DFT results

Task: estimate the r2SCAN result for α-B6O.
Answer: average volume per atom 7.3 Å³/atom
Experiment gives it a volume of 7.34 Å³/atom (diffraction).

Task: estimate the r2SCAN result for MgAl3O [P4/nmm].
Answer: average volume per atom 14.0 Å³/atom

Task: estimate the HSE06 result for NiCu3O6 [R3].
Answer: average volume per atom 9.2 Å³/atom

Task: estimate the r2SCAN+rVV10 result for InSiPS2 [P2_1/m].
Answer: average volume per atom 23.3 Å³/atom

Q: What does r2SCAN give for VTiLaO6 [Pna2_1]?
A: The average volume per atom is 12.1 Å³/atom.

Q: What does r2SCAN+rVV10 give for Ga2TiS5 [C2/m]?
A: The average volume per atom is 21.9 Å³/atom.

Q: What does r2SCAN+rVV10 give for LaCCl [C2/m]?
A: The average volume per atom is 23.1 Å³/atom.

Q: What does r2SCAN+U give for MnCeCsCl7 [P4_2/mmc]?
A: The average volume per atom is 29.5 Å³/atom.

Task: estimate the r2SCAN result for W2InN5 [Cc].
Answer: average volume per atom 13.4 Å³/atom

Task: estimate the r2SCAN result for Rh2Mn2C [P4/mmm].
Answer: average volume per atom 12.9 Å³/atom

Q: What does optB86b-vdW give for GaBiO3 [Cm]?
A: The average volume per atom is 13.2 Å³/atom.

Task: estimate the r2SCAN result for TiW2Al [Fm-3m].
Answer: average volume per atom 15.5 Å³/atom

Q: What does r2SCAN+rVV10 give for SnRuSi2As5 [P-1]?
A: The average volume per atom is 21.5 Å³/atom.

Q: What does r2SCAN give for InSc2N2 [Pmmn] (spin-restricted)?
A: The average volume per atom is 14.5 Å³/atom.

Q: What does PBEsol give for Ga2CuCo3Ti2 [P4/nmm]?
A: The average volume per atom is 12.2 Å³/atom.

Q: What does r2SCAN give for SnFeBa [Pmma]?
A: The average volume per atom is 30.0 Å³/atom.